Computed values

Within PBEsol, a neutral interstitial H atom in Ba2TaRuO6 (P4/mmm) (supercell size: 30 atoms, reference: pure elements) is found to have a formation energy of 0.8 eV. The (001) surface plane of Ta11Ru (Immm) (t_film = 13.7 Å) was studied in r2SCAN, where its surface energy equals 2.7 J/m². The (100) surface plane of Pt3Au2Cu4 (C2/m) (t_film = 4.0 Å) was studied in HSE06 (remark: doubtful: it includes the strain energy of another functional's geometry), where its surface energy equals 1.6 J/m². Within r2SCAN, Be2HgZnTe4 (P3m1) is found to have a lattice constant a of 4.212 Å and a lattice constant c of 14.13 Å. Within PET-OMat-S (machine-learned potential), La8Bi2Sb3AsTe2 (P-1) is found to have a shear modulus (Hill average) of 27.30 GPa, a Young's modulus (Hill average) of 69.71 GPa, a highest zone-centre vibration of the computed cell of 138.2 cm⁻¹, an energy of mixing from La4BiAs2Te and La4BiSb2Te in the P-1 structure of -1.028 meV/atom, a Poisson's ratio (Hill average) of 0.277 and a longitudinal speed of sound in a polycrystal of 3.642 km/s. Within r2SCAN, a Cl-on-Se substitution in Ga2SeTe2 (Cc) (site fraction 1/6) is found to have a calculated widest gap near the Fermi level of 0.788 eV and a calculated gap between filled and empty levels of 0.000 eV. Experiment gives undoped Ga2SeTe2 (defect zincblende, vacancies without long-range order, F-43m) a band gap of 1.27 eV (optical transmission and reflectance). The neutral Au vacancy (next to 2 Ag and 10 Au) in Au7Ag2 (P-31m) (27 atoms per supercell) was studied in r2SCAN (remark: doubtful), where its density of states within about 0.4 eV of the Fermi level equals 0.319 states/eV per atom. The (10-10) surface plane of Sc3GaO (P63/mmc) (t_film = 21.0 Å) was studied in LDA (remark: doubtful: it includes the strain energy of another functional's geometry), where its surface energy equals 1.6 J/m². Within r2SCAN, the (11-20) surface plane of BaCuTeO6 (P312) (t_film = 10.3 Å) is found to have a surface energy of 1.0 J/m². A Sn-on-Si substitution (site 1 of 2) in Hf2NiSi3 (Fmmm) (site fraction 1/18) was studied in PBEsol, where its density of states within about 0.4 eV of the Fermi level equals 0.281 states/eV per atom. silver tricyanomethanide (Ima2) was studied in r2SCAN+D4, where its calculated widest gap near the Fermi level equals 3.714 eV and its calculated gap between filled and empty levels equals 3.714 eV. Within PBEsol, a Po-on-Te substitution (next to 4 Ag and 2 Sb) in Ag3SbTe4 (C2/m) (site fraction 1/12) is found to have a density of states within about 0.4 eV of the Fermi level of 0.430 states/eV per atom. The neutral Sb vacancy (site 2 of 2) in In3NPSb (Cm) (supercell size: 36 atoms, reference: pure elements) was studied in r2SCAN+SOC (remark: doubtful: it includes the strain energy of another functional's geometry), where its formation energy equals 0.7 eV. HfZrTi2S8 (C2/m) was studied in MACE-MPA-0+D3(BJ) (machine-learned potential) (remark: without LO-TO splitting), where its highest zone-center phonon equals 343 cm⁻¹. The neutral P vacancy (4-fold site) in RbZn4P3 (R-3m) (32 atoms per supercell) was studied in GAM (remark: doubtful: the moment doesn't fit the electron count, so bands are partly filled on this k-mesh), where its net spin moment of the cell equals 0.556 μB and its largest spin moment on one atom equals 0.064 μB. Within optPBE-vdW, SrAgVTe3 (P21/m) (remark: doubtful: it includes the strain energy of another functional's geometry) is found to have a formation energy of -0.7 eV per atom. A neutral Al-on-W antisite in Ti2WAl (P4/mmm) (32-atom cell) was studied in r2SCAN+SOC, where its density of states within about 0.4 eV of the Fermi level equals 0.597 states/eV per atom. The (110) surface plane of BaSr3Zn2 (P4mm) (t_film = 11.1 Å) was studied in PBEsol, where its work function equals 2.7 eV. Within MEAM (force field), the (110) surface plane of MoPd2 (Cmcm) (t_film = 8.3 Å) is found to have a surface energy of 2.1 J/m². Within PBEsol, a Si-on-C substitution in beta-cadmium oxalate (8.33% Si doping) is found to have a calculated widest gap near the Fermi level of 2.461 eV and a calculated gap between filled and empty levels of 2.461 eV. Within optPBE-vdW, a Sn-on-Pd substitution (next to 2 Pd and 8 Ti) in Ti3Pd5 (P4/mmm) (site fraction 1/20) (remark: doubtful: it includes the strain energy of another functional's geometry) is found to have a substitution energy of 0.3 eV. A neutral Nb-on-Ta antisite (site 1 of 2) in Ta2NbVO10 (Amm2) (28-atom cell, from the pure elements) was studied in PBEsol, where its formation energy equals 0.5 eV. Within r2SCAN, TiTa3W2N6 (P3m1) is found to have a density of states within about 0.4 eV of the Fermi level of 0.319 states/eV per atom, a spin polarisation near the Fermi level of -17.89 % and a largest spin moment on one atom of 0.351 μB. The (111) surface plane of Co8N (Fm-3m) (t_film = 8.2 Å) was studied in PBEsol+DMFT, where its largest lasting moment of a d shell in the paramagnet equals 1.514 μB, its largest instantaneous moment of a d shell equals 1.853 μB and its mass enhancement of the quasiparticles equals 2.739. A slab cut parallel to the (110) plane of Mg4AgIn5 (thickness ≈ 9 Å, Ga substituted for the outermost In) was studied in PBEsol, where its mean distance to the nearest neighbour equals 2.962 Å and its height between the outermost atoms equals 6.941 Å. A neutral Sr-on-Ca antisite in SrCaSi (P31m) (27-atom cell, from the pure elements) was studied in r2SCAN (remark: doubtful: it includes the strain energy of another functional's geometry), where its formation energy equals 0.4 eV. Hf3Zn2In (P4/mmm) was studied in r2SCAN+rVV10, where its formation energy equals -0.2 eV per atom. Within LDA, a P-on-O substitution in Ca3Cu2O4Cl2 (I4/mmm) (25% P doping) is found to have a density of states within about 0.4 eV of the Fermi level of 0.328 states/eV per atom. Within optPBE-vdW, the (001) surface plane of RhCo2 (P4/nmm) (t_film = 10.4 Å) is found to have a work function of 5.2 eV. The (010) surface plane of TiCu2 (Cmcm) (t_film = 6.8 Å) was studied in r2SCAN, where its work function equals 4.4 eV. Cs2GeBrCl4I (I4mm) was studied in HSE06, where its electron effective mass equals 0.57 electron masses. Ag3TeS3F (R3m) was studied in SevenNet-0 (machine-learned potential) (remark: doubtful: it relaxed to a cell whose proportions differ from the given one's by over 8%), where its volume equals 24 Å³ per atom.